Computed values

Compound  Space group  Theory  Cell volume per atom [Å³ per atom]  experiment
marcasite-type FeSe2  Pnnm  DFT-LDA  15.6  volume 16.48 Å³/atom (50 K, diffraction)
TiSiC2  P3m1, No. 156  MACE-MPA-0+D3(BJ) (machine-learned potential)  11.3  -
TeO2  P43212  MACE-MPA-0 (machine-learned potential)  16.1  volume 14.66 Å³/atom (diffraction)
GeSi5  Imm2, No. 44  PET-MAD-S 1.6 (machine-learned potential)  20.6  -
rock-salt TaC  Fm-3m  DFT (PBE)  11.2  volume 11.04 Å³/atom (diffraction)
ordered Mg0.25Cd0.5Hg0.25Se  Pmm2, No. 25  MACE-MPA-0 (machine-learned potential)  29.7  -
GeCrTe3  R-3, No. 148  r2SCAN+D3(BJ)  28.1  volume 27.36 Å³/atom (270 K, diffraction)
Sc2CSe  R3m  DFT (PBE)  21.3  -
cubic BaTiO3  Pm-3m, No. 221  DFT (PBEsol)  12.5  volume 12.86 Å³/atom (diffraction)
ScNbN2O  Cmmm, No. 65  DFT (PBE)  16.5  -
CuAu-type NaBi  -  SevenNet-l3i5 (machine-learned potential)  29.1  -
NiIn4  Ccce, No. 68  DFT (PBE)  23.5  -
LiPbOI  C2/m, No. 12  MACE-MPA-0 (machine-learned potential)  27.0  -
Pb6S5Se  C2/m  DFT (PBE)  27.5  -
WC-type NbN  P-6m2  DFT (PBE)  10.9  volume 10.44 Å³/atom (diffraction)
Zn2SeS  P-4m2  PET-MAD-S 1.6 (machine-learned potential)  21.1  -
LiSr2Ca2GaAs4  Cm, No. 8  DFT (PBE)  26.4  -
ZrAs2  Pnma, No. 62  DFT (PBEsol)  18.6  volume 18.87 Å³/atom (diffraction)
IrRu3Rh6Ni2Al12  Fmm2, No. 42  DFT (PBE)  13.3  -
PbSrHf2O6  P4/mmm, No. 123  SevenNet-l3i5+D3(BJ) (machine-learned potential)  14.1  -
ordered Li2Si0.5Ge0.5O3  Cm, No. 8  rigid-ion Morse (force field)  10.5  -
PbZnSeTe  R3m, No. 160  PET-MAD-S 1.6+D3(BJ) (machine-learned potential)  31.8  -
Ca4SeS3O12  Pm, No. 6  DFT (PBE)  14.5  -
NbWO4  P-42_1m, No. 113  DFT (PBEsol)  11.4  -